DFT results

compound	theory	volume [Å³ per atom]	experiment
cubic AlAs	PBE	23.5	volume = 22.67 Å³/atom (diffraction)